{"formula": "Ba2Ag2Te3", "sg": "C2/m", "xc": "r2SCAN", "heat of formation [eV/atom]": -1.24}
{"formula": "LiAlSe2", "sg": "I-42d", "xc": "r2SCAN", "heat of formation [eV/atom]": -1.27}
{"formula": "BiSbTeSe2", "sg": "R3m", "xc": "r²SCAN+rVV10", "heat of formation [eV/atom]": -0.32}
{"formula": "La3Bi2Te", "sg": "C2/c", "case": "spin polarisation off", "xc": "r²SCAN+rVV10", "heat of formation [eV/atom]": -1.51}
{"formula": "Pd2AsSe", "sg": "P-6m2", "xc": "r²SCAN+rVV10", "heat of formation [eV/atom]": -0.32}
{"formula": "Mg3Ga3Al", "sg": "Imm2", "xc": "r2SCAN", "heat of formation [eV/atom]": -0.09}
{"formula": "Tm4Mo4O11", "sg": "Pbam", "xc": "r²SCANh", "heat of formation [eV/atom]": -3.02}
{"formula": "Tb6As5", "sg": "C2/m", "xc": "r2SCAN", "heat of formation [eV/atom]": -1.64}
{"formula": "1T-zirconium(IV) telluride", "xc": "r²SCAN+rVV10", "heat of formation [eV/atom]": -1.05, "measured": "formation enthalpy -294.1 kJ/mol (powder, 298.15 K, fluorine combustion calorimetry)"}
{"formula": "LiTlS", "sg": "P4/nmm", "xc": "r²SCAN+rVV10", "heat of formation [eV/atom]": -0.94}
{"formula": "Na2AlSn(PO4)3", "sg": "Cc", "xc": "PBE0", "heat of formation [eV/atom]": -2.39}
{"formula": "Ba4Nb2O9", "sg": "P-62m", "xc": "r2SCAN", "heat of formation [eV/atom]": -3.13}
{"formula": "KHoO2", "sg": "R-3m", "xc": "r²SCAN+rVV10", "heat of formation [eV/atom]": -3.11}
{"formula": "Y5AgTe4", "sg": "I4/m", "xc": "r2SCAN", "heat of formation [eV/atom]": -1.29}
{"formula": "zincblende cadmium monosulfide", "xc": "r2SCAN", "heat of formation [eV/atom]": -0.81, "measured": "formation enthalpy -148 kJ/mol (give or take 0.022, at 298 K, by oxide melt solution calorimetry)"}
{"formula": "Y2Pt", "sg": "Pnma", "xc": "r2SCAN", "heat of formation [eV/atom]": -1.00}
{"formula": "TiCoGe", "sg": "P-62m", "xc": "r2SCAN", "heat of formation [eV/atom]": -0.57}
{"formula": "Na2In3Ge", "sg": "Cm", "xc": "r2SCAN", "heat of formation [eV/atom]": -0.21}
{"formula": "KLaTe2", "sg": "R-3m", "xc": "HSE06", "heat of formation [eV/atom]": -1.71}
{"formula": "Dy3GaS6", "sg": "Cmc21", "xc": "HSE06+D3", "heat of formation [eV/atom]": -2.04}
{"formula": "LaAuO3", "sg": "Pbcm", "xc": "HSE06", "heat of formation [eV/atom]": -1.91}
{"formula": "Fe13Ti7O30", "sg": "P1", "xc": "r²SCAN+U", "heat of formation [eV/atom]": -2.30}
{"formula": "scheelite-type rubidium pertechnetate", "xc": "r2SCAN", "heat of formation [eV/atom]": -1.85}
{"formula": "HfTa2", "sg": "P63/mmc", "xc": "r2SCAN", "heat of formation [eV/atom]": 0.06}
{"formula": "Sc3MgRu2", "sg": "P4/mmm", "xc": "PBEsol", "heat of formation [eV/atom]": -0.44}
{"formula": "SrSiO3", "sg": "P-1", "xc": "r2SCAN", "heat of formation [eV/atom]": -3.23, "measured": "SrSiO3 (C2/c): formation enthalpy -1633.9 kJ/mol (298 K)"}
{"formula": "Hf3Co8Zn", "sg": "R3m", "xc": "r2SCAN", "heat of formation [eV/atom]": -0.23}
{"formula": "Ag10Si4O13", "sg": "P-1", "xc": "r²SCAN+D4", "heat of formation [eV/atom]": -1.44}
{"formula": "Cs3Mo2N5", "sg": "I41", "xc": "r2SCAN", "heat of formation [eV/atom]": -0.56}
{"formula": "LiPmTe2", "sg": "P3m1", "xc": "HSE06", "heat of formation [eV/atom]": -1.52}
{"formula": "Hf2SnSb3", "sg": "P-4m2", "xc": "r²SCAN+rVV10", "heat of formation [eV/atom]": -0.44}
{"formula": "ordered Mg0.25Zn0.75O", "sg": "P-43m", "xc": "r2SCAN", "heat of formation [eV/atom]": -1.94}